DFT results

| Crystal | Symmetry | Case | Theory | Remark | Result | lab value |
|---|---|---|---|---|---|---|
| TlNiTiTe$_{3}$ | P2$_{1}$/m, No. 11 | - | r2SCAN+rVV10 | - | magnetic moment per atom 0.00 μB/atom | - |
| A15 Ti3Hg | Pm-3n | - | r2SCAN | - | V/N 17.3 Å^3/atom | volume = 17.44 Å³/atom (diffraction) |
| LaThBe4C4 | P4/mmm | - | isotropic Eliashberg theory in PBEsol | - | T$_{c}$ (isotropic Migdal–Eliashberg) 3.9 K | - |
| sulvanite-type Cu3VTe4 | P-43m | temperature: 300, bands: hse06, carriers: electrons, doping: 19 | perturbation theory (r2SCAN) | - | electronic contribution to the dielectric constant as entered in AMSET 10.1 | - |
| RbCd2Bi2 | I4/mmm | - | r2SCAN+rVV10 | - | calculated density 7.38 g cm⁻³; E$_{hull}$ (compound itself excluded from the hull) 22 meV atom⁻¹; E$_{coh}$ 1.97 eV per atom; electronic density of states at the Fermi level N(E$_{F}$) 0.41 per eV per atom | - |
| MgInCl$_{3}$ | Cmcm, No. 63 | - | r2SCAN+rVV10 | - | calculated bandgap 2.78 eV | - |
| NaNbTeS | P-3m1 | - | r2SCAN | - | calculated density 5.34 g cm⁻³; E$_{coh}$ 4.21 eV per atom | - |
| BaP$_{3}$ | C2/m, No. 12 | - | HSE06 | - | calculated bandgap 1.17 eV | - |
| Zn$_{2}$TiSnO$_{6}$ | R3, No. 146 | - | r2SCAN+rVV10 | - | E$_{f}$ -2.24 eV per atom | - |
| LiPdGa$_{2}$ | Fm-3m, No. 225 | - | r2SCAN | - | E$_{f}$ -0.52 eV per atom | - |
| PaRu2Ga | P4/mmm | - | r2SCAN | - | calculated density 12.58 g cm⁻³; E$_{coh}$ 6.09 eV per atom; electronic density of states at the Fermi level N(E$_{F}$) 0.221 per eV per atom | - |
| SrCa(TeO$_{3}$)$_{2}$ | P2$_{1}$/c, No. 14 | - | DD-r2SCANH with spin-orbit coupling | - | energy by which the lowest direct gap exceeds the band gap with the DD-r2SCANH functional 0.02 eV | - |
| Ag2CO3 | P21/m | - | a calculation of effective masses (r2SCAN on HSE06's structure, without spin-orbit coupling) | - | mean hole effective mass m$_{h}$* 1.30 m_0; electron DOS mass 0.86 m_0; minimum directional electron effective mass 0.40 m_0; electron effective mass in the heaviest direction 1.80 m_0; energy separation to the next conduction band at the CBM 1.98 eV; hole density-of-states effective mass 4.84 m_0 | - |
| Rb$_{2}$P$_{3}$ | Fmmm, No. 69 | - | r2SCAN+rVV10 | without LO-TO splitting | ω$_{max}$(Γ) 521 cm^-1 | - |
| TaNb$_{2}$ | I4/mmm, No. 139 | - | linear response in PBEsol | - | total EPC strength 1.11 | - |
| Sc$_{2}$HgH$_{2}$ | I4/mmm, No. 139 | - | phonons alone in r2SCAN, at 300 K | - | electron MFP at 300 K from r²SCAN 6.5 nm | - |